Task: estimate the r2SCAN meta-GGA result for La2Be30Si3 (P-6).
Answer: calculated VBM–CBM gap 0.00 eV

Task: estimate the r2SCAN meta-GGA result for Au₃PdS₄ (Cmmm).
Answer: net magnetic moment μ 0.00 μ_B/atom

Q: What does DFT (PBEsol) give for VSb2 (I4/mcm)?
A: The net magnetic moment μ is 0.00 μ_B/atom.

Q: What does HSE06 hybrid DFT give for AcP (P6₃/mmc)?
A: The ΔEf is -1.66 eV/atom.

Q: What does RPBE give for the (010) surface of TaNiPd4Au4 (Cmmm)?
A: The adsorption energy of atomic oxygen at the GGA-RPBE level is 3.00 eV.

Q: What does r2SCAN meta-GGA give for the V₇Sc₃C₈ (110) surface (I4/m)?
A: The surface energy γ is 2.16 J m-2.

Task: estimate the r2SCAN meta-GGA result for SmTa26C27 (P-3m1).
Answer: cell volume per atom 11.3 Å^3/atom

Q: What does r2SCAN meta-GGA give for Sr₄Ba₃O₇ (Immm)?
A: The ΔEf is -2.85 eV/atom.

Task: estimate the DD-RSH-CAM, as a correction to r2SCAN+rVV10 result for the (010) surface of BaB2O4 (Aea2).
Answer: ionisation energy (DD-RSH-CAM) 8.61 eV and E_vac − E_CBM (DD-RSH-CAM) -0.41 eV

Task: estimate the r2SCAN meta-GGA result for V₁₁HfO₁₈ (P1) (remark: the magnetic order is undecided).
Answer: largest local moment 1.56 μB, μ_0M_s 0.11 T, abs((N_↑ − N_↓)/(N_↑ + N_↓)) at EF 4 % and energy by which FM order is favored over the best competing order -30 meV per magnetic atom

Q: What does r2SCAN meta-GGA give for Pd₃Y₂Ba (Cmcm)?
A: The cell volume per atom is 24.8 Å^3/atom.

Task: estimate the r2SCAN+rVV10 result for Sr3GeSe3S (R3m).
Answer: cell volume per atom 28.7 Å^3/atom

Q: What does HSE06 hybrid DFT give for Al₂SrLiN₃ (C2/m)?
A: The cell volume per atom is 12.1 Å^3/atom.

Q: What does PET-MAD, on structures that it relaxed and DFT didn't give for the ordered ScHf₀.₅Ti₀.₅Ir₂ (110) surface (Immm) (remark: on the HfTiIr2 side of (110), with the saddle 1.10 eV below the gas)?
A: The dissociative adsorption barrier of gas-phase CO (MLIP, on MLIP-relaxed structures) is 0.00 eV.

Task: estimate the r2SCAN+rVV10 result for SiBAsO₆ (P2₁).
Answer: cell volume per atom 11.9 Å^3/atom

Q: What does r2SCAN meta-GGA give for the (10-10) surface of Nb2GeC MAX phase (P63/mmc)?
A: The E_vac − EF is 4.05 eV.

Q: What does r2SCAN meta-GGA give for RhGeO₄ (Cmmm)?
A: The mass per unit volume is 6.67 g/cm3, the signed distance to the hull of all other phases (positive above) is 69 meV atom⁻¹, the E_coh is 4.76 eV/atom and the total DOS at the Fermi energy is 0.13 per eV per atom.

Task: estimate the r2SCAN meta-GGA result for SnBa₈O₆ (Amm2) (remark: without spin-orbit coupling).
Answer: calculated VBM–CBM gap 0.00 eV

Task: estimate the r2SCAN+U result for 2H-BaCoO3 (P63/mmc) (element: O).
Answer: O vacancy formation energy E_vac at the surface 1.60 eV

Q: What does r2SCAN meta-GGA give for NbThC₂ (R3̄m)?
A: The calculated VBM–CBM gap is 0.00 eV.

Q: What does r2SCAN meta-GGA give for SrCa₁₄EuO₃₂ (Cm)?
A: The mass per unit volume is 3.71 g/cm3, the signed distance to the hull of all other phases (positive above) is 113 meV atom⁻¹ and the E_coh is 4.66 eV/atom.

Task: estimate the r2SCAN meta-GGA result for PaCu₂CsSe₄ (C2/m).
Answer: net magnetic moment μ 0.00 μ_B/atom

Q: What does r2SCAN meta-GGA give for AlGa₂Zn₂CuRb₂S₈ (Cc)?
A: The cell volume per atom is 22.8 Å^3/atom.

Q: What does r2SCAN+rVV10 give for brucite MgO₂H₂?
A: The mass per unit volume is 2.47 g/cm3, the signed distance to the hull of all other phases (positive above) is -21 meV atom⁻¹ and the E_coh is 4.35 eV/atom.
In the lab, it shows a density of 2.33 g/cm³ (brucite) and a cohesive energy of 2005.9 kJ/mol (298.15 K, atomisation enthalpy at 298 K).

Q: What does r2SCAN meta-GGA give for Tl₂Pt (P6₃/mmc)?
A: The ΔEf is 0.03 eV/atom.

Q: What does r2SCAN, against HSE06's band edges give for interstitial H (Hᵢ) in KB₅C (P4/nmm)?
A: The donor depth below Ec is 0.21 eV, the acceptor ionisation energy (EA − EV) is 1.45 eV, the depth of the defect's deepest level from the nearer band edge is 0.21 eV and the formation energy of interstitial H⁺ with the Fermi level at the valence band maximum is 1.47 eV.

Q: What does r2SCAN+rVV10 give for SiOSe₃ (P3₁)?
A: The ΔEf is -0.95 eV/atom.

Q: What does r2SCAN+rVV10 give for Bi₄K₅SbS₁₀ (R3̄m)?
A: The cell volume per atom is 26.6 Å^3/atom.

Q: What does r2SCAN meta-GGA give for WSnO₄ (C2/c)?
A: The cell volume per atom is 14.9 Å^3/atom.
In experiments on WSnO4 (Pnna), the volume is 13.65 Å³/atom (diffraction).

Task: estimate the r2SCAN+rVV10 result for Y₇CaGe₈Te₂₄ (R3).
Answer: calculated VBM–CBM gap 0.00 eV

Q: What does r2SCAN meta-GGA give for the AlTaOs₂ (331) surface (Fm3̄m)?
A: The E_vac − EF is 4.67 eV.

Q: What does HSE06 hybrid DFT give for ordered CdIn₁.₂Al₀.₈S₄ (I4̄)?
A: The calculated VBM–CBM gap is 3.06 eV.